Simulation summary

Calculations on Cl on the Se site (site 2 of 2) in CrNaSe₂ [R3m, rhombohedral] (on 1 of 14 sublattice sites) with DD-r²SCANH yield a calculated widest gap in the density of states around EF of 0.956 eV, a calculated gap between the highest occupied and lowest unoccupied levels of 0.277 eV, a total spin magnetic moment of the cell of 22 Bohr magnetons and a maximum spin magnetic moment on a single atom of 3.449 Bohr magnetons.
With DFT (PBEsol), we obtain for a neutral Al vacancy in Ta₂AlLaO₈ [Cm, monoclinic] (calculated in a cell of 48 atoms) a calculated widest gap in the density of states around EF of 3.303 eV and a calculated gap between the highest occupied and lowest unoccupied levels of 0.146 eV.
Calculations on W₃Se₂Te₄ [P-6m2, hexagonal] with DFT-LDA yield a calculated widest gap in the density of states around EF of 0.469 eV and a calculated gap between the highest occupied and lowest unoccupied levels of 0.469 eV.
Calculations on Hf on the W site in wolframite-type WNiO₄ (on 1 of 4 sublattice sites) with HSE06 hybrid DFT (remark: not the ground state; doubtful: the cell isn't fully relaxed) yield a calculated widest gap in the density of states around EF of 1.377 eV, a calculated gap between the highest occupied and lowest unoccupied levels of 0.000 eV, a total spin magnetic moment of the cell of 6 Bohr magnetons and a maximum spin magnetic moment on a single atom of 1.721 Bohr magnetons. Measurements on undoped WNiO4 (monoclinic wolframite, P2/c) find a band gap of 3.0 eV (powder, 300 K, optical absorption).